At the r2SCAN+rVV10 level, hexagonal MnPtGa [P6₃/mmc] shows a spin magnetic moment of Mn of 4.00 μB.
At the r2SCAN+rVV10 level, Mn2Mo3O8 [P63mc] shows a spin magnetic moment of Mn of 4.04 μB and a spin magnetic moment of Mo of 0.01 μB. In the lab, it shows an ordered moment of 4.3 μB (for Mn, 4.2 K, neutron powder diffraction).
At the optB88-vdW level, Bi₂MnTe₄ [R-3m] shows a spin magnetic moment of Mn of 4.24 μB. Measurements on it find an ordered moment of 4.04 μB (for Mn, 10 K, neutron powder diffraction).
At the r2SCAN with its own U and V level, B20 MnSi [P213] (on the r2SCAN structure) (remark: with U alone) shows a spin magnetic moment of Mn of 3.42 μB. Measurements on MnSi (P213) find an ordered moment of 0.4 μB (cubic B20, for Mn, 0 K).
According to vdW-DF-cx, Ru₂MnGe [Fm-3m] has a spin magnetic moment of Mn of 2.97 μB. When Ru2MnGe (Fm-3m) is measured, the ordered moment is 3.8 μB (for Mn, neutron diffraction).
At the optB86b-vdW level, hexagonal Mn5Si3 [P63/mcm] shows a spin magnetic moment of Mn of 2.44 μB. Measurements on it find an ordered moment of 2.3 μB (for Mn, the largest of the sites' moments).
According to optB86b-vdW, TbMnO3 [Pnma] (remark: 4f moments left out) has a spin magnetic moment of Mn of 3.01 μB. Experimentally, it has an ordered moment of 3.9 μB (single crystal, for Mn, 15 K, neutron diffraction).
At the vdW-DF2 level, MnAl₂O₄ spinel [Fd-3m] shows a spin magnetic moment of Mn of 3.91 μB. In the lab, it shows an ordered moment of 3.7 μB (spinel, for Mn, neutron diffraction).